First-principles data

* cotunnite-type CaH2 [Pnma], (010) surface, 7.1 Å film: PBE VBM depth below vacuum 4.56 eV
* tetragonal barium chromium arsenide (BaCr₂As₂) [I4/mmm, tetragonal], (101) face, 3.8 Å slab: PBE (remark: not the ground state) WF 3.63 eV
* monoclinic LiNH₂O₃ [P2₁/c, monoclinic]: rev-vdW-DF2 a 3.289 Å, b-axis length 14.17 Å, lattice parameter c 6.437 Å, crystallographic density D_x 1.660 g/cm³, ⟨d_NN⟩ 1.257 Å, lattice angle β of the conventional cell 108.8 ° [expt.: a = 3.339, b = 14.298, c = 6.396 Å (295 K, diffraction, on the paper's own axes); LiNH2O3 (phase not stated): density 1.615 g/cm³ (273 K)]
* cubic ordered Al₀.₂₅In₀.₇₅P [P-43m, cubic]: PBEsol conduction-band effective mass 0.11 m_e